DFT results

| formula | space group | measured | theory | remark | result |
|---|---|---|---|---|---|
| hexagonal nickel zirconium silicide (Ni₂ZrSi) | P6₃/mmc | - | DFT (PBE) | - | magnetization M 0.00 μB/atom |
| tetragonal Y-Pt-Bi compound Y₂Pt₂Bi | P4/mbm | - | DFT (PBE) | - | magnetization M 0.00 μB/atom |
| cubic cesium selenide (Cs₂Se) | Fm3̄m | - | the RPA on the volume (on PBEsol's orbitals) | - | equilibrium volume V0 within the random phase approximation (RPA) 48.72 Å3/atom |
| tetragonal cadmium indium selenide (CdIn₂Se₄) | I4̄2m | CdIn2Se4 (P-42m): band gap = 1.55 eV (photocurrent spectral response in a photoelectrochemical cell) | HSEsol | - | theoretical energy gap 1.60 eV |
| Fe3Co3Ga2 | Pn-3m | - | DFT (PBE) | - | site magnetic moment (max.) 2.68 μB; magnetization 1.29 T; spin polarization ratio at the Fermi energy (absolute value) 38 %; energy gain of the FM state over the most stable alternative spin configuration 122 meV per magnetic atom |
| tetragonal strontium nickel oxide (Sr₆Ni₂O₉) | I4/m | - | r2SCAN+U | - | mass per unit volume 5.03 g/cm^3; energy relative to competing phases 80 meV per atom |
| tetragonal ruthenium palladium phosphide (RuPdP) | P4/nmm | - | r2SCAN meta-GGA | - | magnetization M 0.00 μB/atom |
| monoclinic rubidium manganese fluoride (Rb₃Mn₂F₉) | Cm | - | r2SCAN+U+rVV10 | the magnetic order is undecided | site magnetic moment (max.) 3.21 μB; magnetization 0.41 T; energy gain of the FM state over the most stable alternative spin configuration 0.0 meV per magnetic atom |
| cubic Ti-Mo-Zn compound Ti₂MoZn | Fm3̄m | - | linear response in PBEsol | - | electron-phonon coupling constant λ 0.79 |
| cubic Li-Pd compound Li₂Pd | Fm3̄m | Li2Pd (P6/mmm): volume = 14.02 Å³/atom (diffraction) | optB86b-vdW | - | volume 17.6 Å3/atom |
| trigonal AsFeO₄ | P3₁21 | AsFeO4 (P21/c): ordered moment = 4.01 μB (for Fe, 4.2 K, time-of-flight neutron powder diffraction) | r2SCAN meta-GGA | - | site magnetic moment (max.) 3.73 μB; magnetization 0.00 T; energy gain of the FM state over the most stable alternative spin configuration -22 meV per magnetic atom |
| tetragonal manganese molybdenum oxide (MnMoO₄) | I4₁/a | MnMoO4 (monoclinic, C2/m): density = 4.05 g/cm³ (298 K) | PBE+U | - | mass per unit volume 4.93 g/cm^3 |
| elpasolite Cs₂F₆LuNa | - | - | an estimate of Ce³⁺'s light (PBEsol ΔSCF and a learned potential's force constants, scaled to measurement) | - | estimated Ce³⁺ 5d→4f emission energy 3.90 eV |
| monoclinic cesium manganese oxide (CsMn₃O₆) | Cm | - | r2SCAN+U | - | formation enthalpy -1.97 eV per atom |
| monoclinic Br₃Ca₂Cl₃V | P2/m | - | DFT (PBE) | - | formation enthalpy -1.83 eV per atom |
| Li2NiO2 | P-3m1 | - | r2SCAN+rVV10 | - | formation enthalpy -1.68 eV per atom |
| tetragonal niobium molybdenum fluoride (NbMoF₆) | P4/mmm | - | r2SCAN+U | - | mass per unit volume 3.58 g/cm^3; energy relative to competing phases 126 meV per atom; DOS at EF 0.15 per eV per atom |
| tetragonal Ta-Fe compound Ta₂Fe | I4/mcm | - | r2SCAN meta-GGA | - | K0 209 GPa |
| Ta3WC2 | P3m1 | - | r2SCAN meta-GGA | - | mass per unit volume 15.46 g/cm^3; energy relative to competing phases 62 meV per atom; cohesive energy Ec 8.37 eV per atom; DOS at EF 0.29 per eV per atom |
| wurtzite-kesterite Ag₂S₄SiZn | - | - | r2SCAN meta-GGA | - | volume 20.8 Å3/atom |
| K2PbO3 | Cmc21 | - | a fit to the RPA's screening (on r2SCAN's bands) | - | inverse screening radius 1.28 Å⁻¹ |
| cubic barium thorium oxide (BaThO₃) | Pm3̄m | - | DD-r2SCANH with spin-orbit coupling | - | theoretical energy gap 5.13 eV |
| tetragonal hafnium iridium boride (Hf₃Ir₅B₂) | P4/mbm | - | r2SCAN meta-GGA | - | mass per unit volume 17.51 g/cm^3; energy relative to competing phases 83 meV per atom; cohesive energy Ec 7.60 eV per atom; DOS at EF 0.23 per eV per atom |
| cubic strontium vanadium technetium oxide (Sr₄V₃TcO₁₂) | Im3̄m | - | r2SCAN+U | - | magnetization M 0.00 μB/atom |